defect chalcopyrite CdIn<sub>2</sub>Te<sub>4</sub> / revPBE+D3 / E<sub>f</sub>: -0.3 eV per atom
tetragonal BiOBr / B3LYP (remark: it relaxed far from the starting structure) / theoretical direct band gap: 4.03 eV; vs experimental value: smallest direct gap 3.0 eV (293 K, optical absorption)
Re<sub>2</sub>Al in No. 139 / vdW-DF2 / E<sub>f</sub>: -0.2 eV per atom
SnF<sub>4</sub> in No. 139 / B3LYP / unit-cell parameter a: 4.122 Å / c lattice constant: 8.511 Å; vs experimental value: a = 4.048, c = 7.93 Å (SnF4 type)
hcp Cd in No. 194 / revPBE / unit-cell parameter a: 3.070 Å / c lattice constant: 5.846 Å; vs experimental value: a = 2.979, c = 5.618 Å (HCP)
Mg3Al2Si3O12 in Ia-3d, on the r2SCAN structure / r2SCANh / theoretical E<sub>gap</sub>: 7.0 eV; vs experimental value: band gap 8.7 eV (pyrope, 300 K, normal-incidence specular reflectance)
rock-salt PbS / PET-MAD, harmonic, on a structure that the potential relaxed and DFT didn't / ν<sub>TO</sub>(Γ): 73.5 cm-1; vs experimental value: zone-centre TO phonon 65 cm⁻¹ (cubic)
zinc-blende GaSb / r²SCAN / average volume per atom: 29 Å³/atom
2H-MoSe<sub>2</sub> in No. 194, on the r2SCAN+rVV10 structure / LAK / theoretical E<sub>gap</sub>: 1.1 eV; vs experimental value: band gap 1.14 eV (2H, single crystal, 300 K, photoluminescence)
TlBiS<sub>2</sub> in No. 166 / BEEF-vdW / E<sub>f</sub>: -0.5 eV per atom
Pd2TiIn in Fm-3m / PBE / unit-cell parameter a: 6.455 Å; vs experimental value: a = 6.365 Å
SbTeI in No. 12, on the r2SCAN+rVV10 structure / QSGW / theoretical direct band gap: 1.98 eV
chalcopyrite ZnSiP<sub>2</sub> / PBE+D3 / elastic tensor component C<sub>33</sub>: 141 GPa / elastic tensor component C<sub>44</sub>: 72.7 GPa / elastic tensor component C<sub>66</sub>: 70.8 GPa
perovskite BaSnO<sub>3</sub> / PET-MAD, Reuss's bound at 300 K, on a structure that the potential relaxed and DFT didn't / compression modulus: 147 GPa; vs experimental value: bulk modulus 145.8 GPa (polycrystal, 95% dense, ultrasonic pulse-echo)
BaSm2CuO5 in Pnma, on the r2SCAN+rVV10 structure / HSE06 (remark: on the structure from r²SCAN+rVV10, of the electrons alone, at long wavelengths) / real part of the refractive index: 2.08 / birefringence Δn: 0.0651
tetragonal Zn<sub>3</sub>P<sub>2</sub> / OFR2 / E<sub>f</sub>: -0.2 eV per atom; vs experimental value: formation enthalpy -160 kJ/mol, or -0.33 eV/atom (298 K, thermochemical tables)